Calculated properties

According to SevenNet-l3i5 (machine-learned potential), orthorhombic MnFe3 in No. 65 has an E_form of 0.0 eV per atom. At the r2SCAN level, tetragonal titanium mononitride in No. 139 shows a DOS near EF (about ±0.4 eV) of 0.418 states/eV per atom. At the r2SCAN level, a Vac_{Sn}^0 center in orthorhombic SnGe in No. 51 (32-atom cell, Ge-rich) shows a formation enthalpy of 1.9 eV. According to PBE, a (010)-oriented surface of orthorhombic Ta2NbCN2 in No. 38 (13.8 Å film) has a DOS near EF (about ±0.2 eV) of 0.392 states/eV per atom. According to r2SCAN, an In_{Cd} center in rhombohedral CdSiCTe in No. 160 (1 in 7) has a DOS near EF (about ±0.4 eV) of 0.177 states/eV per atom. At the PBEsol level, tetragonal Rb2AgInBrCl5 in No. 107 shows an average electron effective mass of 0.24 m_e. According to r2SCAN, a Vac_{Ni}^0 center (8-fold site) in triclinic Ni3Al4 in No. 2 (35-atom cell, Al-rich) (remark: doubtful: it includes the strain energy of another functional's geometry) has a formation enthalpy of 0.6 eV. At the PBEsol0 level, cubic Hg4Se3S in No. 215 (remark: doubtful: it includes the strain energy of another functional's geometry) shows an enthalpy of mixing ΔH_mix from the F-43m end members HgS and HgSe of 3.331 meV per atom. At the PBEsol level, a Vac_{O}^0 center (next to 3 Al) in monoclinic InGaAl2O6 in No. 8 (30-atom cell, from the pure elements) shows a formation enthalpy of 6.4 eV. According to PET-OMat-S (machine-learned potential), a Hf_{Nb} center in rhombohedral TaNbC2 in No. 166 (1 in 7) has a substitution energy E_sub of -1.1 eV. According to r2SCAN, trigonal KRbZrF6 in No. 164 has an atomic volume of 16 Å³ per atom. At the HSE06 level, a 2D slab of SnPt2S2Te3Se (remark: doubtful: it includes the strain energy of another functional's geometry) shows a ΔE_mix vs. isostructural 2D SnPt2S2Se4 and 2D SnPt2S2Te4 of 3.851 meV per atom. At the r2SCAN level, Sb substituting for Ge in CdGeO3 in R-3c (1 in 8) shows an a of 5.330 Å, a c-axis length of 13.10 Å, an average nearest-neighbor distance at the 6-coordinate dopant site of 2.005 Å and a volume change per atom of 3.525 %. At the MACE-MPA-0 (machine-learned potential) level, HfZrO2STe in P21 shows a S-wave velocity of the polycrystalline material of 1.942 km s⁻¹ and an elastic Debye temperature θD of 255.1 K. According to LDA, a F_{N} center (next to 6 Zr) in trigonal HfZr2N3 in No. 164 (16.7% F) has an a of 3.163 Å, a c-axis length of 8.205 Å, an average nearest-neighbor distance at the 6-coordinate dopant site of 2.505 Å and a volume change per atom of 3.371 %. At the LDA level, a (100)-oriented surface of orthorhombic In3PAsSb in No. 44 (4.3 Å film) shows a calculated smallest direct gap of 0.953 eV. At the PBEsol level, orthorhombic Sc2AlN3 in No. 36 shows an E_form of -1.7 eV per atom. At the PBEsol level, a Pb_{Al} center in trigonal lithium metaaluminate in No. 156 (1 in 9) shows a total spin moment per cell of 1 μ_B and a maximum local spin moment of 0.170 μ_B. According to r2SCAN, Bi2Se3 in Pnma has an atomic volume of 30 Å³ per atom. Experiment gives it a volume of 28.11 Å³/atom (diffraction). At the PBEsol level, a (001) thin film of cobalt aluminide (about 12 Å thick (on the ordered crystal's own axes), with Si for the outermost Al) shows an electron work function of 5.1 eV. At the PET-OMat-S (machine-learned potential) level, a neutral In vacancy in Y2ScInN4 in R3m (32-atom cell, from the pure elements) shows a formation enthalpy of 4.7 eV. At the WC level, cubic Cs2BrCl in No. 225 (remark: doubtful: it includes the strain energy of another functional's geometry) shows an enthalpy of mixing ΔH_mix from the Pm-3m end members CsBr and CsCl of 7.760 meV per atom. At the PBE level, a (001)-oriented surface of monoclinic Cu5Al in No. 10 (19.0 Å film) shows an electron work function of 4.9 eV. According to PBE+U, trigonal K3AgCrSeO8 in No. 156 (remark: doubtful: it includes the strain energy of another functional's geometry) has an enthalpy of mixing ΔH_mix from the P-3m1 end members K3AgCr2O8 and K3AgSe2O8 of -0.581 meV per atom. According to SevenNet-l3i5+D3(BJ) (machine-learned potential), a Bi_{Se} center in trigonal HfZrS3Se in No. 156 (1 in 4) has a substitution energy E_sub of 2.8 eV. At the PW91 level, the (010) surface of W2GeSi3 in Amm2 (4.6 Å film) shows an electron work function of 4.7 eV. According to PBEsol, a (100)-oriented surface of orthorhombic Ga2AlAs2Sb in No. 31 (8.2 Å film) has an electron affinity (EA) of 4.1 eV. At the HSE06@PBE level, 4H-zinc(II) sulfide in No. 186 shows a calculated largest energy gap near the Fermi level of 3.443 eV and a calculated energy separation between the highest filled and lowest empty states of 3.443 eV. In the lab, it shows a band gap of 3.85 eV (4H). At the PBEsol level, a (010)-oriented surface of orthorhombic TiNbAl4 in No. 38 (5.9 Å film) shows a DOS near EF (about ±0.2 eV) of 0.771 states/eV per atom. According to MACE-MPA-0 (machine-learned potential), tetragonal Zn4TeSeS2 in No. 111 has a bulk modulus K of 56 GPa. At the HSE06@PBE level, a (11-20)-oriented surface of PbSb2O6-type calcium metaantimonate in No. 162 (5.3 Å film) shows an electron affinity (EA) of 5.1 eV. According to PBEsol, monoclinic La2Sc8AlInN12 in No. 12 has an E_form of -1.6 eV per atom.